We ran HSE on Co1 Ge1 V1 (space group P6<sub>3</sub>/mmc) ((0001) plane strained biaxially by -2.4%, remaining dimensions unchanged) and found that its lowest zone-center optical phonon frequency (negative if imaginary) is 31.05 cm⁻¹.

We ran optB86b-vdW on MgZn3Te4 (space group P-43m) (+3% biaxial strain in the (110) plane, other dimensions held) and found that its computed energy gap is 0.94 eV. In the lab, unstrained MgZn3Te4 (alloy, F-43m) shows a band gap of 2.4 eV (UV-vis-NIR transmittance).

We ran GGA-PBEsol on B1 La1 N1 Ru1 (space group P4/nmm) (remark: doubtful) and found that its ab-plane electron-phonon resistivity at 300 K is 19.87 μΩ-cm and its electron-phonon mass enhancement parameter λ is 0.631.

When Au1 Co1 Sn1 (space group I4/mmm) is calculated with MACE-MPA-0 (machine-learned potential), the lowest zone-center optical phonon frequency (negative if imaginary) is 56.94 cm⁻¹.